Calculated properties

Crystal & Symmetry & Case & Theory & Remark & Result & expt. \\
\hline
vacancy-ordered double perovskite Cs2TeCl6 & - & uniaxially strained by -1% along [110] & DFT-LDA & doubtful & orientationally averaged effective hole mass (harmonic average) 1.550 m0 & - \\
cubic Pb3SnO & Pm-3m & in the unit cell of Ca3SnO & r2SCAN+rVV10 & doubtful & electronic DOS in a window of about ±0.2 eV centered on the Fermi energy 0.243 states/eV per atom & - \\
trigonal Ga2AlAs3 & P3m1 & - & HSE06@PBE & - & calculated minimum direct energy gap 1.232 eV & - \\
W3Ge2Si4 & Cm & - & r²SCAN & - & cell length a 12.14 Å; unit-cell parameter b 4.598 Å; unit cell dimension c 4.581 Å; crystal density 10.69 g/cm^3; average nearest-neighbor distance 2.603 Å; β angle of the conventional unit cell 100.6 deg & - \\
YSi2TaO8 & I-4m2 & - & SevenNet-l3i5 (machine-learned potential) & - & C44 83.27 GPa; isotropic Poisson ratio (VRH) 0.310; vL (polycrystal) 7.665 km/s; transverse elastic wave velocity in the polycrystal 4.019 km/s; Debye temperature derived from elastic moduli 596.0 K & - \\
trigonal BaSi2 & - & under +3% shear between [11-20] and [0001] & MACE-MPA-0 (machine-learned potential) & - & lowest zone-center optical phonon frequency (negative if imaginary) 120.7 cm^-1 & - \\
orthorhombic Pb3ZrTi2O9 & Cmmm & - & r²SCAN & - & heat of formation -2.56 eV per atom & - \\
orthorhombic ZnGeN2 & Pna21 & ε_biax = +2.4% in the (001) plane, all other strains zero & CHGNet 0.3.0+D3(BJ) (machine-learned potential) & - & energy difference ΔE with respect to the unstrained lattice 14.39 meV atom⁻¹; mean biaxial stress (tension positive) 7.876 GPa & - \\
hexagonal-diamond Ge & - & biaxial ε∥ = +0.75%, (0001) plane & GGA-PBEsol & - & strain component in the direction normal to (0001) -0.321 % & - \\
tetragonal NaLaTa2O6 & P4/mmm & biaxial ε∥ = +2%, (110) plane & GGA-PBEsol & - & cell length a 4.005 Å; unit cell dimension c 8.129 Å; crystal density 7.900 g/cm^3; average nearest-neighbor distance 2.165 Å; shortest Na–X distance (X in the first shell) 2.775 Å; longest Na bond length in the first coordination shell 2.937 Å & - \\
monoclinic TeCrO6 & Pm & - & GGA-PBE & - & calculated VBM–CBM gap 0.73 eV & - \\
α-MgSO4 & - & - & SevenNet-0 (machine-learned potential) & - & average volume per atom 11.5 Å³ per atom & volume 10.96 Å³/atom (4 K, diffraction) \\
hexagonal CaTe & P63/mmc & - & PW91 & - & calculated VBM–CBM gap 1.55 eV & CaTe (Fm-3m): optical gap 4.1 eV \\
alpha-Zr & - & - & PW91+SOC & - & electronic DOS in a window of about ±0.2 eV centered on the Fermi energy 1.025 states/eV per atom & - \\
cubic CdZnGa4O8 & F-43m & uniaxially strained by +1.2% along [110] & GFN1-xTB (tight binding) & - & energy difference ΔE with respect to the unstrained lattice 0.469 meV atom⁻¹; uniaxial stress (tension positive) 0.988 GPa & - \\
rhombohedral Pb3Si3N8 & R3 & - & GGA-PBEsol & - & crystal density 7.575 g/cm^3; average nearest-neighbor distance 1.836 Å; cell length a 9.811 Å; unit cell dimension c 6.453 Å; avg. NN distance at the Pb site (4 neighbors) 2.115 Å & - \\
rhombohedral NaRh3Cr2O8 & R3m & - & PBE+U & - & heat of formation -1.58 eV per atom & - \\
monoclinic Sc2TaNbO8 & P2 & uniaxially strained by -0.75% along [001] & GGA-PBEsol & - & calculated minimum direct energy gap 3.752 eV & - \\
monoclinic GeSSe & P21/m & - & optB88-vdW & - & average volume per atom 22.2 Å³ per atom & - \\
tetragonal SnSi11 & P-4m2 & biaxial ε∥ = +3%, (001) plane & GGA-PBEsol & - & average volume per atom 21.8 Å³ per atom & - \\
orthorhombic Cu2AgF4 & Cmmm & - & SevenNet-0 (machine-learned potential) & - & lowest zone-center optical phonon frequency (negative if imaginary) -39.70 cm^-1 & - \\
zinc-blende GaP & F-43m & - & GFN1-xTB (tight binding) & - & shear modulus (VRH average) 39.55 GPa; VRH-averaged elastic modulus E 99.53 GPa; relative total energy (Pa-3 phase taken as zero) -169.5 meV atom⁻¹; isotropic Poisson ratio (VRH) 0.258; Vickers hardness (empirical model) 5.972 GPa; vL (polycrystal) 5.718 km/s & shear modulus 58 GPa (zincblende, isotropic polycrystal average), Young's modulus 142.9 GPa (zincblende, isotropic polycrystal average), Poisson's ratio 0.307 (zincblende), Knoop hardness 8.24 GPa, longitudinal speed of sound 6.32 km/s (298 K) \\
trigonal YAlBN3 & P3m1 & - & r²SCAN & - & average volume per atom 11.3 Å³ per atom & - \\
orthorhombic AgCuO & Cmcm & biaxial ε∥ = +1.5%, (100) plane & GGA-PBEsol & - & longest O bond length in the first coordination shell 1.826 Å; strain component in the direction normal to (100) -1.291 % & - \\
orthorhombic CrSnO4 & Cmmm & - & BLYP & doubtful: it includes the strain energy of another functional's geometry & heat of formation -1.73 eV per atom & - \\
cubic MgTm4Co & F-43m & - & GGA-PBE & - & average volume per atom 24.9 Å³ per atom & - \\
TaNbN2 & P-62m & - & LDA (VWN) & - & electronic DOS in a window of about ±0.4 eV centered on the Fermi energy 0.096 states/eV per atom & - \\
trigonal Ga2NP & P3m1 & at 10 gigapascals & PBE+D3(BJ) & - & average volume per atom 14.6 Å³ per atom & - \\
hcp Ag & P63/mmc & +2.4% biaxial strain in the (10-10) plane, other dimensions held & EAM (force field) & without LO-TO splitting & top zone-centre optical mode 143 cm^-1 & - \\
Y2ScAlN4 & R3m & - & GGA-PBEsol & - & heat of formation -1.66 eV per atom & - \\
FeI2 & - & 2D slab & GGA-PBE & - & vacuum work function 4.88 eV & - \\
zinc-blende GaSb & F-43m & - & SevenNet-0 (machine-learned potential) & - & incompressibility 41 GPa & bulk modulus 57.4 GPa (single crystal, 302 K, from single-crystal elastic constants) \\